Ti2CO(11-20) slab in #166, 6.0 Å thick film by MACE-MPA-0 (machine-learned potential) => surface energy 2.67 J/m2
Pt2Si3(0001) slab in #194, 6.0 Å thick film by PBE => mean distance to the nearest neighbour 2.423 Å, distance between the film's outermost nuclei 4.036 Å, shortest distance between two atoms 2.365 Å
TaNbC(11-20) slab in #156, 6.3 Å thick film by optB88-vdW => density of states within about 0.2 eV of the Fermi level 0.964 states/eV per atom
ordered In0.5Ga0.5Se in #8, 2D form, 2 ML by HSE06@PBE => ionization potential 5.93 eV
Ni3Fe, film with its surfaces parallel to the (111) planes, ~8 Å thick by revPBE => magnetic moment 1.19 μB/atom
PbSn in Pmma, (100) surface, 4.7 Å film by PBEsol => surface energy 0.37 J/m2
NbNiAl2 in I-4m2, (100) surface, 3.8 Å film by r2SCAN (remark: doubtful) => density of states within about 0.2 eV of the Fermi level 0.485 states/eV per atom
HfZrCN in R3m, Bi substituting for Zr, 14.3% Bi by PBE => density of states within about 0.4 eV of the Fermi level 0.237 states/eV per atom
In2AlSb3 in I-4m2, (100) surface, 4.5 Å film by r2SCAN => surface energy 0.43 J/m2
Sn2Ge2TeSe7, sheet by r2SCAN => calculated band gap 0.18 eV
AgInS2 in R-3m by PET-OMat-S (machine-learned potential) => volume 20.3 Å³/atom [expt.: volume = 19.76 Å³/atom (diffraction)]
InGa3P2Sb2 in #42 by vdW-DF2 (remark: doubtful: it includes the strain energy of another functional's geometry) => energy of mixing from Ga2PSb and In2PSb in the P-4m2 structure 10.07 meV/atom
AgTaS3 in #63, phosphorus-on-sulfur substitution (P_{S}) (4-fold site), x_P = 5.56% by PBE (remark: doubtful) => density of states within about 0.4 eV of the Fermi level 0.147 states/eV per atom
GeSSe in #156, neutral missing selenium atom (v_{Se}) (site 1 of 2), supercell of 24 atoms by PBE+D3(BJ) => density of states within about 0.4 eV of the Fermi level 0.240 states/eV per atom
6R-TaSe2 in R3m by PBE+D3(BJ) => volume 20.9 Å³/atom [expt.: TaSe2 (P63/mmc): volume = 21.75 Å³/atom (diffraction)]
ordered In0.5Ga0.5As(11-20) slab in #160, 10.6 Å thick film by PBE => surface energy 0.44 J/m2